Calculated properties

AgCu2S2O10 (space group C2/m), at 2.5 GPa; DFT (r2SCAN) (remark: doubtful: a label or description may not fit the structure that was computed); lattice constant a 7.426 Å; lattice constant b 6.424 Å; lattice constant c 7.846 Å; density 4.455 g/cm³; mean distance to the nearest neighbour 1.564 Å; shortest distance from Ag to its first shell of neighbours 2.196 Å
monoclinic In₈Ge₃ (space group C2/m, No. 12), (001) plane strained biaxially by +3.6%; DFT (PBEsol); lattice constant a 10.27 Å; lattice constant b 4.878 Å; lattice constant c 10.41 Å; density 7.325 g/cm³; mean distance to the nearest neighbour 2.990 Å; shortest distance from In to its first shell of neighbours 2.987 Å
tetragonal Co₂Pt₂Ni₃Al₇ (space group P4/mmm, No. 123), (001) plane strained biaxially by +1%; DFT (PBEsol); lattice constant a 2.880 Å; lattice constant c 20.88 Å; density 8.370 g/cm³; mean distance to the nearest neighbour 2.496 Å; shortest distance from Co to its first shell of neighbours 2.456 Å; longest distance from Co to its first shell of neighbours 2.479 Å
monoclinic C₇H₆Cl₄N₂O₂ (space group Cc, No. 9), P = 2 GPa; HSE06+D3; lattice constant a 5.398 Å; lattice constant b 16.76 Å; lattice constant c 11.04 Å; density 1.942 g/cm³; mean distance to the nearest neighbour 1.264 Å; shortest distance from C to its first shell of neighbours 1.079 Å
cubic Ru₂FeAl (space group Fm3̄m, No. 225); DFT (PBEsol) (remark: not the ground state); lattice constant a 5.898 Å; density 9.226 g/cm³; mean distance to the nearest neighbour 2.554 Å; shortest distance from Al to its first shell of neighbours 2.554 Å; longest distance from Al to its first shell of neighbours 2.554 Å
rhombohedral Mg₂HfBiO₆ (space group R3, No. 146), (0001) plane strained biaxially by +2.4%; DFT (r2SCAN); lattice constant a 5.493 Å; lattice constant c 14.09 Å; density 7.201 g/cm³; mean distance to the nearest neighbour 2.084 Å; shortest distance from Bi to its first shell of neighbours 2.231 Å; longest distance from Bi to its first shell of neighbours 2.322 Å
orthorhombic Sc₃CuO (space group Cmcm, No. 63); DFT (r2SCAN); lattice constant a 3.299 Å; lattice constant b 11.31 Å; lattice constant c 8.666 Å; density 4.405 g/cm³; mean distance to the nearest neighbour 2.351 Å; shortest distance from Sc to its first shell of neighbours 2.262 Å
AgI3 (space group R-3m); DFT (r2SCAN); lattice constant a 4.512 Å; lattice constant c 27.05 Å; density 5.103 g/cm³; mean distance to the nearest neighbour 2.966 Å; shortest distance from I to its first shell of neighbours 2.942 Å; longest distance from I to its first shell of neighbours 3.040 Å
orthorhombic Fe₂Ni (space group Cmcm, No. 63); DFT (PBEsol); lattice constant a 3.534 Å; lattice constant b 10.89 Å; lattice constant c 3.400 Å; density 8.649 g/cm³; mean distance to the nearest neighbour 2.446 Å
monoclinic TiAlMo₁₂ (space group P2/m, No. 10), P = 3 GPa; DFT (r2SCAN); lattice constant a 6.856 Å; lattice constant b 4.423 Å; lattice constant c 7.662 Å; density 9.446 g/cm³; mean distance to the nearest neighbour 2.662 Å; shortest distance from Mo to its first shell of neighbours 2.640 Å
monoclinic C₅H₆N₄O (space group P2₁, No. 4); HSE06+D3; lattice constant a 3.749 Å; lattice constant b 10.44 Å; lattice constant c 14.77 Å; density 1.591 g/cm³; mean distance to the nearest neighbour 1.131 Å; β of the conventional cell 94.13 ° [expt.: a = 3.78, b = 10.572, c = 15.039 Å (single crystal, 295 K, single-crystal X-ray diffraction, on the paper's own axes)]
rhombohedral TlGaF₆ (space group R3̄, No. 148); hybrid DFT (HSE06); lattice constant a 5.309 Å; lattice constant c 14.07 Å; density 5.627 g/cm³; mean distance to the nearest neighbour 1.932 Å; shortest distance from Tl to its first shell of neighbours 2.164 Å; longest distance from Tl to its first shell of neighbours 2.164 Å
rhombohedral CdMoF₆ (space group R3̄, No. 148), (0001) plane strained biaxially by -0.8%; DFT (r2SCAN); lattice constant a 5.178 Å; lattice constant c 15.08 Å; density 4.585 g/cm³; mean distance to the nearest neighbour 1.994 Å; shortest distance from Mo to its first shell of neighbours 1.960 Å; longest distance from Mo to its first shell of neighbours 1.960 Å
tetragonal PtCu₅ (space group P4/mmm, No. 123); DFT (r2SCAN); lattice constant a 2.710 Å; lattice constant c 9.943 Å; density 11.66 g/cm³; mean distance to the nearest neighbour 2.511 Å
Cu2GaAlO4 (space group P-3m1); DFT (r2SCAN); lattice constant a 2.908 Å; lattice constant c 11.40 Å; density 5.724 g/cm³; mean distance to the nearest neighbour 1.883 Å; shortest distance from Ga to its first shell of neighbours 1.972 Å; longest distance from Ga to its first shell of neighbours 1.972 Å
Mn3Pt7 (space group C2/m); DFT (r2SCAN); lattice constant a 14.21 Å; lattice constant b 3.928 Å; lattice constant c 5.509 Å; density 16.91 g/cm³; mean distance to the nearest neighbour 2.729 Å; β of the conventional cell 102.2 °
tetragonal CsK₂MnSe₄ (space group I4̄2m, No. 121), parallel spins; DFT (PBEsol); lattice constant a 8.037 Å; lattice constant c 8.777 Å; density 3.409 g/cm³; mean distance to the nearest neighbour 2.638 Å
monoclinic CsCrP₂S₇ (space group C2, No. 5); hybrid DFT (HSE06); lattice constant a 8.611 Å; lattice constant b 9.718 Å; lattice constant c 7.150 Å; density 2.633 g/cm³; mean distance to the nearest neighbour 2.211 Å; β of the conventional cell 96.57 ° [expt.: a = 8.587, b = 9.546, c = 6.75 Å (single crystal, 290 K, single-crystal X-ray diffraction, on the paper's own axes)]
Pd4Cu3Sn2 (space group C2/m), -1% biaxial strain in the (100) plane; DFT (r2SCAN); lattice constant a 8.366 Å; lattice constant b 4.036 Å; lattice constant c 8.117 Å; density 10.62 g/cm³; mean distance to the nearest neighbour 2.638 Å; shortest distance from Sn to its first shell of neighbours 2.640 Å
tetragonal TiCu₂Ga₅ (space group I4/mmm, No. 139), (001) plane strained biaxially by +1%; DFT (r2SCAN); lattice constant a 3.873 Å; lattice constant c 15.44 Å; density 7.512 g/cm³; mean distance to the nearest neighbour 2.630 Å; shortest distance from Cu to its first shell of neighbours 2.594 Å; longest distance from Cu to its first shell of neighbours 2.739 Å
orthorhombic Mn₅CoSn₆ (space group Immm, No. 71); DFT (PBEsol); lattice constant a 5.289 Å; lattice constant b 8.770 Å; lattice constant c 9.134 Å; density 8.200 g/cm³; mean distance to the nearest neighbour 2.645 Å
orthorhombic Ru₃Pd₃Al₅Sn (space group Cmm2, No. 35), (001) plane strained biaxially by -0.5%; DFT (r2SCAN); lattice constant a 4.338 Å; lattice constant b 13.02 Å; lattice constant c 6.027 Å; density 8.549 g/cm³; mean distance to the nearest neighbour 2.582 Å; shortest distance from Al to its first shell of neighbours 2.540 Å
BaPd2S4 (space group P21/m), -0.8% biaxial strain in the (001) plane; DFT (r2SCAN); lattice constant a 6.696 Å; lattice constant b 6.762 Å; lattice constant c 7.337 Å; density 5.095 g/cm³; mean distance to the nearest neighbour 2.380 Å; shortest distance from Pd to its first shell of neighbours 2.326 Å
tetragonal ZrTiIr₄Cu₂ (space group P4/mmm, No. 123), P = 4 GPa; DFT (r2SCAN); lattice constant a 3.948 Å; lattice constant c 14.57 Å; density 15.14 g/cm³; mean distance to the nearest neighbour 2.666 Å; shortest distance from Cu to its first shell of neighbours 2.631 Å; longest distance from Cu to its first shell of neighbours 2.792 Å
orthorhombic La₂Ni₂Au (space group Cmmm, No. 65), (001) plane strained biaxially by -1.6%; DFT (r2SCAN); lattice constant a 3.905 Å; lattice constant b 13.72 Å; lattice constant c 3.933 Å; density 9.328 g/cm³; mean distance to the nearest neighbour 2.681 Å; shortest distance from Au to its first shell of neighbours 2.716 Å
orthorhombic Sr₂Ca₂SiGe (space group Imma, No. 74), (001) plane strained biaxially by +3%; hybrid DFT (HSE06); lattice constant a 7.207 Å; lattice constant b 7.207 Å; lattice constant c 15.14 Å; density 3.007 g/cm³; mean distance to the nearest neighbour 3.069 Å; shortest distance from Ge to its first shell of neighbours 3.058 Å
Sr8Ir4CoPt3 (space group R3m); DFT (PBEsol); lattice constant a 8.609 Å; lattice constant c 23.82 Å; density 6.889 g/cm³; mean distance to the nearest neighbour 2.766 Å
rhombohedral Pb₃Si₁₃ (space group R3m, No. 160), +3% strain applied along the [0001] axis; DFT (r2SCAN); lattice constant a 3.997 Å; lattice constant c 82.05 Å; density 4.329 g/cm³; mean distance to the nearest neighbour 2.426 Å; shortest distance from Pb to its first shell of neighbours 2.582 Å; longest distance from Pb to its first shell of neighbours 2.728 Å
trigonal Ge₃Si₂C (space group P3m1, No. 156), +3% strain applied along the [0001] axis; DFT (r2SCAN); lattice constant a 3.677 Å; lattice constant c 19.04 Å; density 4.262 g/cm³; mean distance to the nearest neighbour 2.204 Å; shortest distance from Ge to its first shell of neighbours 2.051 Å; longest distance from Ge to its first shell of neighbours 2.533 Å
orthorhombic Li₂Ge₄O₉ (space group Pca2₁, No. 29); hybrid DFT (HSE06); lattice constant a 15.96 Å; lattice constant b 4.641 Å; lattice constant c 9.339 Å; density 4.306 g/cm³; mean distance to the nearest neighbour 1.776 Å [expt.: a = 15.817, b = 4.628, c = 9.312 Å (298 K, diffraction, on the paper's own axes)]
trigonal TaW₂S₄Se₂ (space group P3m1, No. 156), (0001) plane strained biaxially by +1.5%; r2SCAN+D3(BJ); lattice constant a 3.308 Å; lattice constant c 19.28 Å; density 7.589 g/cm³; mean distance to the nearest neighbour 2.480 Å; shortest distance from S to its first shell of neighbours 2.438 Å; longest distance from S to its first shell of neighbours 2.439 Å
rhombohedral Pd₂NiSn₄ (space group R3̄m, No. 166); DFT (r2SCAN); lattice constant a 4.210 Å; density 8.755 g/cm³; mean distance to the nearest neighbour 2.641 Å